compound & symmetry & case & theory & remark & result & measured \\
\hline
tetragonal CoNiAgAl$_3$ & #139 & - & DFT (PBEsol) & - & volume 13.0 Å³/atom & - \\
(001) tetragonal CoNi$_2$Al$_2$ surface & #139 & 7.2 Å film & HSE06 hybrid DFT & - & theoretical band gap 0.00 eV & - \\
tetragonal RuSn$_2$ & #140 & Sn-site Ge (Ge$_{Sn}$), 25% Ge & DFT-LDA & - & density of states within about 0.4 eV of the Fermi level 0.617 states/eV per atom & - \\
hexagonal Ti$_3$Cu$_4$Ge$_2$ & #189 & - & MACE-MPA-0 (machine-learned potential) & - & shear modulus (Hill average) 61.37 GPa; Young's modulus (Hill average) 160.3 GPa; elastic constant C11 210.3 GPa; elastic constant C12 88.07 GPa; elastic constant C13 113.5 GPa; elastic constant C33 189.2 GPa & - \\
cubic Zr$_2$MoCu & #225 & Mo-site W (W$_{Mo}$), 1 in 8 & HISS & - & density of states within about 0.4 eV of the Fermi level 0.565 states/eV per atom & - \\
rock-salt strontium monoselenide & #225 & - & PBEsol+D3 & - & volume 29.4 Å³/atom & volume = 30.23 Å³/atom (diffraction) \\
(100) tetragonal CaGa$_2$SiN$_4$ surface & #121 & 9.8 Å film & r2SCAN meta-GGA & - & electron affinity 4.69 eV & - \\
Ca4O3F2 & C2/m & (110) surface, 12.6 Å film & r2SCAN meta-GGA & - & ionization energy 4.02 eV & - \\
hexagonal BaRh$_6$Ge$_4$ & #187 & neutral Rh vacancy (V$_{Rh}$) (5-fold site), 33-atom cell, from the pure elements & r2SCAN meta-GGA & - & defect formation energy 1.89 eV & - \\
HfH2Se2 & C2/m & (110) surface, 13.2 Å film & DFT-LDA & - & ionization energy 6.42 eV & - \\
Cd5S3Se2 & C2 & neutral Se-on-S antisite (site 2 of 2), 30-atom cell, from the pure elements & DFT-LDA & doubtful: it includes the strain energy of another functional's geometry & defect formation energy 0.19 eV & - \\
(110) tetragonal TiNi$_3$Zn$_2$ surface & #123 & 7.7 Å film & r2SCAN meta-GGA & - & surface energy 1.81 J/m2 & - \\
YbPdZn & - & (001) film, about 8 Å thick, with La for the outermost Yb & r2SCAN meta-GGA & - & density of states within about 0.2 eV of the Fermi level 0.524 states/eV per atom & - \\
FeCoPt2 & I4/mmm & - & SevenNet-l3i5 (machine-learned potential) & - & lowest optical phonon at the zone centre (negative if imaginary) -94.73 cm⁻¹ & - \\
tetragonal Ta$_4$WRu$_3$ & #139 & - & r2SCAN meta-GGA & - & lattice constant a 4.495 Å; lattice constant c 12.64 Å & - \\
(11$\bar{2}$0) rhombohedral UPt surface & #166 & 4.3 Å film & DFT-LDA & - & theoretical band gap 0.00 eV & bulk UPt (phase not stated): band gap = 0 eV (a metal, no gap) \\